r2SCAN+rVV10 run on TiLa3O [No. 221] finished: mean atomic volume = 25.8 Å³ per atom
r²SCAN run on NaCl-type LaP finished: mean atomic volume = 28.0 Å³ per atom [experiment: volume 27.34 Å³/atom (diffraction)]